DFT results

Formula, Space group, experimental value, Theory, Mean atomic volume [Å³ per atom]
ordered Sb2AsTe0.5S1.5, Cm, -, r²SCAN+D3(BJ), 26.0
InSe2 (indium selenide), C2/m, -, DFT (LDA), 24.8
Au3TaSeS3, R3m, -, DFT (r2SCAN), 26.5
MoRu3Si2 (molybdenum ruthenium silicide), P4/mmm, -, DFT (r2SCAN), 13.1
intermetallic TaMo10, C2/m, -, PET-OMat-S (machine-learned potential), 16.0
intermetallic Au3Cu, Cmmm, Au3Cu (Pm-3m): volume 17.07 Å³/atom (diffraction), DFT-PBEsol, 15.6
LiZrSe2 (lithium zirconium selenide), P-3m1, -, DFT-PBEsol, 19.4
intermetallic W2MoPd, P4/nmm, -, DFT-PBEsol, 15.3
intermetallic ZrTi2In5, I4/mmm, -, PET-OMat-S (machine-learned potential), 21.0
SiC, Cm, "SiC (24-layer polytype, R3m): volume 10.37 Å³/atom (diffraction)", SevenNet-0 (machine-learned potential), 10.5
ordered InAs0.2Sb0.8, R-3m, -, PET-OMAD-S (machine-learned potential), 26.4
CdZn3Se2Te2, R3m, -, r²SCAN+D4, 26.8
Sr2CdO3 (strontium cadmium oxide), Immm, -, DFT (r2SCAN), 15.7
intermetallic Ca2Pd3Pt3Al4, Cmmm, -, DFT (r2SCAN), 17.7
Cu6SbAsSe8, Amm2, -, PET-OMat-S (machine-learned potential), 22.9
intermetallic Au3AgSn3, R-3, -, PET-OMat-S (machine-learned potential), 24.6